Simulation summary

When Ta₂VSi₂Ge [Cmmm, No. 65] is calculated with PBEsol, the V/N is 14.9 Å³ per atom.
We ran r2SCAN on ZrTaC₂ [P3̄m1, No. 164] and found that its density of states N(E) averaged over approximately EF ± 0.4 eV is 0.237 states/eV per atom.
We ran PBEsol on BaTeI [Immm, No. 71] (remark: doubtful) and found that its average electron effective mass is 0.33 mₑ.
When InGaSeTe [P3m1, No. 156] ((0001) biaxial strain, ε∥ = -1.5%, ε⊥ = 0) is calculated with DD-r2SCANH+SOC, the computed electronic band gap is 0.96 eV.
When kesterite-type Cu₂ZnSnSe₄ (+1% (100) biaxial strain) is calculated with HSE06, the V/N is 23.6 Å³ per atom. As measured, unstrained Cu2ZnSnSe4 (I-42m) has a volume of 22.93 Å³/atom (diffraction).
We ran LAK on GaBNP [P3m1, No. 156] (-2.4% (0001) biaxial strain) and found that its directionally averaged hole effective mass (harmonic mean) is 0.391 mₑ, its energy relative to the unstrained structure is 19.53 meV/atom and its average in-plane stress (tensile positive) is -10.76 GPa.
We ran r2SCAN on Zn6SeTe5 [P3m1] and found that its computed electronic band gap is 1.18 eV.
We ran PBEsol on Sc4In3N7 [R3m] (-3% uniaxial strain along [0001]) and found that its V/N is 11.5 Å³ per atom.
We ran PET-OMAD-S (machine-learned potential) on Y₃ZrTi₂N₆ [C2/m, No. 12] and found that its Voigt–Reuss–Hill shear modulus is 146.0 GPa, its aggregate Young's modulus Y (VRH) is 357.9 GPa, its ω_max(Γ) of the simulation cell is 599.8 1/cm, its mixing energy relative to YTiN₂ and YZrN₂ in the R3̄m structure is 13.76 meV/atom, its Voigt-Reuss-Hill Poisson ratio ν_VRH is 0.226 and its polycrystalline P-wave velocity is 8.131 km/s.
We ran r2SCAN on Mn₂Ge [P6₃/mmc, No. 194] (-0.5% (0001) biaxial strain) and found that its magnetic moment is 2.12 Bohr magnetons per atom.
When TaIrRhZn [I4̄m2, No. 119] is calculated with LDA, the E_form is -0.58 eV atom⁻¹.
We ran rVV10 on LiBiOSe [P4/nmm, No. 129] and found that its C13 is 37.64 GPa, its C33 is 83.48 GPa, its C44 is 25.45 GPa, its Voigt-Reuss-Hill Poisson ratio ν_VRH is 0.286, its polycrystalline P-wave velocity is 3.866 km/s and its isotropic aggregate VS is 2.115 km/s.